Calculated properties

When monoclinic Mg3ZnSi4O12 (C2) is calculated with DFT-PBEsol, the calculated Eg is 4.20 eV.
We ran DFT-PBEsol on tetragonal PtNiGa2 (P4/mmm) and found that its calculated Eg is 0.00 eV.
We ran PW91 on tetragonal Fe2Co3 (I4/mmm) and found that its calculated Eg is 0.00 eV.
When a (11-20)-oriented trigonal HgZnSSe surface (P3m1) (film 8.0 angstroms in thickness) is calculated with HSEsol, the calculated Eg is 2.13 eV.
We ran HSE06@PBE on a sheet of HAlS2 and found that its calculated Eg is 2.90 eV.
When a (100)-oriented orthorhombic Co3Pd surface (Imm2) (film 5.1 angstroms in thickness) is calculated with DFT-PBEsol, the calculated Eg is 0.00 eV.
In experiments on bulk AlP (F-43m), the band gap is 2.49 eV (300 K, indirect). When the (11-20) surface of wurtzite AlP (P63mc) (15.5 Å film) is calculated with PBEsol+D3(BJ), the calculated Eg is 1.81 eV.
We ran hybrid DFT (HSE06) on a (010)-oriented monoclinic OsSbSe surface (P21/c) (film 9.5 angstroms in thickness) and found that its calculated Eg is 0.00 eV.
We ran HSE06@PBE on a (11-20)-oriented rhombohedral B2NP surface (R3m) (film 8.7 angstroms in thickness) and found that its calculated Eg is 1.11 eV.
When bulk TiAl (phase not stated) is measured, the band gap is 0 eV (metallic, no gap). When the (10-10) surface of TiAl (P-3m1) (7.7 Å film) is calculated with DFT-PBEsol, the calculated Eg is 0.00 eV.
Measurements on bulk Al2O3 (phase not stated) find a band gap of 8.8 eV (approximate). When a (11-20)-oriented rhombohedral Al2O3 surface (R3m) (film 4.5 angstroms in thickness) is calculated with DFT (LDA), the calculated Eg is 2.82 eV.
We ran PW91 on orthorhombic ordered W0.25Mo0.75S2 (Pmm2) and found that its calculated Eg is 0.86 eV.
We ran DFT-PBEsol on a (11-20)-oriented rhombohedral InAlO3 surface (R3m) (film 9.7 angstroms in thickness) and found that its calculated Eg is 1.40 eV.
When a (100)-oriented tetragonal Mg2SnSiN4 surface (I-4) (film 11.8 angstroms in thickness) is calculated with HSE06@PBE, the calculated Eg is 0.69 eV.
When orthorhombic CaZrS3 (Pnma) is calculated with HSE06@PBE, the calculated Eg is 1.48 eV.
Experimentally, AlAs (F-43m) has a band gap of 2.2 eV (298 K). We ran GW (G₀W₀@PBE) on zinc-blende AlAs (F-43m) and found that its calculated Eg is 1.94 eV.
When the (010) surface of BaNCSCl (P21/m) (11.4 Å film) is calculated with GLLB-SC, the calculated Eg is 6.38 eV.
When monoclinic NaNCO (Cm) is calculated with DFT-PBE, the calculated Eg is 4.43 eV.
When a free-standing 2D crystal of In4Al3GaSe4Te4 is calculated with PBE0@PBE, the calculated Eg is 1.72 eV.
As measured, bulk SnS2 (4-layer polytype, P63mc) has a band gap of 2.22 eV (optical absorption). We ran HSE06@PBE on a sheet of 4H-SnS2 (P63mc) (3 layers) and found that its calculated Eg is 2.10 eV.
We ran DFT (r2SCAN) on a (001)-oriented CsGaS2-mC16 surface (film 8.3 angstroms in thickness) and found that its calculated Eg is 3.17 eV.
Experimentally, bulk ZrO2 (tetragonal, P42/nmc) has a band gap of 5.8 eV. When a (100)-oriented t-ZrO2 surface (film 3.6 angstroms in thickness) is calculated with HSE06@PBE, the calculated Eg is 5.42 eV.
When a (001)-oriented film of ThGe2 (thickness: approx. 10 Å) is calculated with DFT (LDA), the calculated Eg is 0.00 eV.
When rhombohedral NaLiVBiO6 (R3) is calculated with GW (G₀W₀@PBE), the calculated Eg is 2.25 eV.
We ran hybrid DFT (HSE06) on triclinic GeSi2 (P-1) and found that its calculated Eg is 1.12 eV.
When orthorhombic TaW2ZrSe8 (Pmm2) is calculated with PBE+D3(BJ), the calculated Eg is 0.00 eV.
When trigonal Cd3Hg3S3Te2Se (P31m) is calculated with hybrid DFT (HSE06), the calculated Eg is 0.47 eV.
When the (100) surface of Pb3STe2 (I4/mmm) (4.5 Å film) is calculated with r2SCANh, the calculated Eg is 1.79 eV.
We ran DFT (r2SCAN) on orthorhombic Ti2SnGeO8 (Immm) and found that its calculated Eg is 2.01 eV.
As measured, HfSe2 (P-3m1) has a band gap of 1.1 eV. When 1T-HfSe2 (P-3m1) is calculated with PBE0@PBE, the calculated Eg is 1.64 eV.
In the lab, bulk Tc (hcp, P63/mmc) shows a band gap of 0 eV (a metal, no gap). We ran DFT-PBEsol on the (10-10) surface of hcp Tc (P63/mmc) (4.7 Å film) and found that its calculated Eg is 0.00 eV.
As measured, bulk Si (crystalline, Fd-3m) has a band gap of 1.1 eV. When a (001)-oriented Si-I surface (13.7 Å thick hydrogen-passivated film) is calculated with optB88-vdW, the calculated Eg is 1.29 eV.